{"compound": "CsAu3Se2", "space_group": "P-3m1", "method": "DFT-PBE", "volume [Å^3/atom]": 34.5, "observed": "volume = 29.64 Å³/atom (diffraction)"}
{"compound": "V3O2N2H", "space_group": "P-6m2", "method": "DFT-PBE", "volume [Å^3/atom]": 8.2}
{"compound": "C1b MgAgAs", "method": "DFT (r2SCAN)", "volume [Å^3/atom]": 20.7, "observed": "volume = 20.25 Å³/atom (diffraction)"}
{"compound": "SrRh2Cu3", "space_group": "P6/mmm", "method": "DFT-PBEsol", "volume [Å^3/atom]": 15.9}
{"compound": "BaMnIn2O5", "space_group": "I4/mcm", "method": "DFT (r2SCAN)", "volume [Å^3/atom]": 13.1}
{"compound": "K2Na2SiSe4", "space_group": "Ccc2", "method": "r²SCAN+rVV10", "volume [Å^3/atom]": 28.5}
{"compound": "SrSO4 (strontium sulphate)", "space_group": "I4_1/a", "method": "DFT-PBE", "volume [Å^3/atom]": 13.3, "observed": "SrSO4 (Pnma): volume = 12.83 Å³/atom (diffraction)"}
{"compound": "PdPtSe2", "space_group": "Pmna", "method": "r²SCAN+rVV10", "volume [Å^3/atom]": 21.4}
{"compound": "Hf5Sn2Te4S8", "space_group": "C2/m", "method": "r²SCAN+rVV10", "volume [Å^3/atom]": 26.8}
{"compound": "Ag2Fe4Se2S5", "space_group": "C2", "method": "DFT (r2SCAN)", "volume [Å^3/atom]": 22.2}
{"compound": "CsYTa2O7", "space_group": "P4/mmm", "method": "DFT (r2SCAN)", "volume [Å^3/atom]": 15.3}
{"compound": "KLu2PS2", "space_group": "R-3m", "method": "r²SCAN+rVV10", "volume [Å^3/atom]": 23.4}